Calculated properties

With LDA, we obtain for CoSb3 in Im-3 a ΔEf of -0.2 eV atom⁻¹. In the lab, it shows a formation enthalpy of -15 kcal/mol (298 K).

Calculations on CaC2-type BaO2 with RPBE yield a mean atomic volume of 18 Å3/atom. As measured, it has a volume of 16.33 Å³/atom (diffraction).

With LDA, we obtain for LiNbO3-type LiTaO3 a length of lattice vector a of 5.073 Å and a lattice constant c of 13.660 Å. In the lab, LiTaO3 (R3c) shows a = 5.154, c = 13.781 Å (298 K, melt Ta/Li ratio 0.95).

Calculations on wolframite-type MgWO4 with revPBE+D3 yield a length of lattice vector a of 4.698 Å, a b of 5.714 Å, a lattice constant c of 4.945 Å and a beta of 90.53 degrees. Experiment gives it a = 4.689, b = 5.675, c = 4.928 Å (wolframite, powder x-ray diffraction, on the paper's own axes).